Simulation summary

| crystal | symmetry | functional | remark | computed band gap [eV] | experiment |
|---|---|---|---|---|---|
| Li2SnSiS4 | I-42m | r2SCAN | - | 2.18 | - |
| zinc-blende gallium arsenide | - | r2SCANh | - | 1.49 | band gap = 1.43 eV (zincblende) |
| Zn3MnSe4 | P-43m | r2SCAN+rVV10 | - | 1.76 | - |
| SrCu2As2 | I4/mmm | r2SCAN+rVV10 | - | 0.00 | band gap = 0 eV (a metal, no gap) |
| ZnHfN2 | P3m1 | DD-r2SCANH with spin-orbit coupling | - | 3.49 | - |
| SrNd2Al2O7 | I4/mmm | HSE06 | 4f levels left out | 4.72 | - |
| Tm2C2Te | C2/c | HSE06 | 4f levels left out | 0.00 | - |
| Mn6SbO12 | R-3 | HSE06 | - | 0.00 | - |
| Ba2VO4 | P21/c | HSE06 | - | 2.57 | - |
| orthorhombic tin tungstate | - | DD-RSH-CAM with spin-orbit coupling | - | 2.34 | band gap = 1.7 eV (α, orthorhombic) |
| Zn2TaN3 | Cmc21 | an optimally tuned hybrid with spin-orbit coupling | - | 3.60 | Zn2TaN3 (alloy, P63mc): band gap = 2.4 eV (film, UV-Vis absorption) |
| Ca2Sn3O8 | C2/m | HSE06 | - | 4.37 | - |
| TiTa2C2 | C2/c | r2SCAN | - | 0.00 | - |
| Sr2MnTeO6 | P21/c | HSE06 | - | 2.40 | - |
| ordered W0.875Mo0.125Se2 | P-6m2 | HSE06 | - | 1.48 | - |
| CuGaGeS4 | I-4 | HSE06 | - | 2.16 | - |
| La4Bi2O9 | P1 | HSE06 | - | 3.65 | - |
| Y3CoO6 | Cmc21 | r2SCAN | - | 1.01 | - |
| GaTiO3 | P-31m | r2SCAN | - | 1.85 | - |
| La2SnTe | C2/c | HSE06 | - | 0.00 | - |
| Cu3Ta7O19 | P63/m | DD-r2SCANH with spin-orbit coupling | - | 2.65 | - |
| BaCaGe | Pnma | HSE06 | - | 0.63 | - |
| orthorhombic vanadium(V) oxide | Pmmn | HSE06 | - | 3.25 | optical gap = 2.24 eV (orthorhombic layered (Pmmn), optical transmission) |
| silver tetracyanoborate | P-43m | r2SCAN+rVV10 | - | 4.57 | - |
| SrNb2Sb2O9 | I4/mmm | HSE06 | - | 2.86 | - |
| Na5SbO5 | C2/m | r2SCAN | - | 2.45 | - |
| Li2ZnSnTe4 | I-42m | HSE06 | - | 1.39 | - |
| cadmium orthogermanate | P4322 | HSE06 | - | 2.30 | Cd2GeO4 (Pnma): band gap = 3.15 eV (powder, photoelectrolysis spectra) |
| Tl2SnO3 | Pnma | HSE06 | - | 1.76 | - |
| CsAg(NO3)2 | C2/m | r2SCANh | - | 4.10 | - |
| Li2Mg2Si5O13 | P-1 | r2SCAN | - | 5.32 | - |
| YCu2Sb2 | P4/nmm | r2SCAN+rVV10 | - | 0.00 | - |